Q: What does vdW-DF2 give for monoclinic InAlSe3 in Cc, monoclinic?
A: The calculated energy band gap is 0.70 eV.

Task: estimate the PBEsol+DMFT result for cubic ordered Mn3In0.5Ga0.5C in Fm-3m, cubic.
Answer: largest local d moment surviving at long times in the paramagnet 2.615 μ_B and maximum equal-time d-shell moment 3.049 μ_B

Task: estimate the GGA-PBEsol result for rhombohedral Nb2WAl3 in R-3m, rhombohedral.
Answer: cell volume per atom 16.0 Å³/atom

Q: What does r²SCAN+rVV10 give for Ni5GeSn in P4/mmm?
A: The cell volume per atom is 12.8 Å³/atom.

Task: estimate the HSE06 hybrid DFT result for Mo2VC in P63/mmc (on the lattice of Ti2VC).
Answer: magnetic moment 0.25 Bohr magnetons per atom

Q: What does TASK give for chalcopyrite AgAlS2?
A: The calculated energy band gap is 3.59 eV.
In experiments on it, the band gap is 3.13 eV (single crystal, room-temperature gap).

Q: What does LAK give for Sc2HfNbO in P4/mmm?
A: The calculated energy band gap is 0.00 eV.

Task: estimate the SevenNet-0 (machine-learned potential) result for orthorhombic SbPSe in Immm, orthorhombic.
Answer: lowest ω_opt(Γ) (< 0 if imaginary) -79.03 cm^-1

Task: estimate the GGA-PBEsol result for rhombohedral Rb2MgC2O6 in R-3m, rhombohedral.
Answer: bulk modulus B 52 GPa

Q: What does GGA-PBEsol give for InVO4-V?
A: The relative energy E_rel (reference: Cmcm structure) is 46.25 meV/atom.

Q: What does GGA-PBEsol give for trigonal LaInCN2O2 in P3m1, trigonal?
A: The cell volume per atom is 14.5 Å³/atom.

Q: What does r2SCAN meta-GGA give for tetragonal MgBeZn2O4 in I-42m, tetragonal?
A: The E_f is -2.27 eV/atom.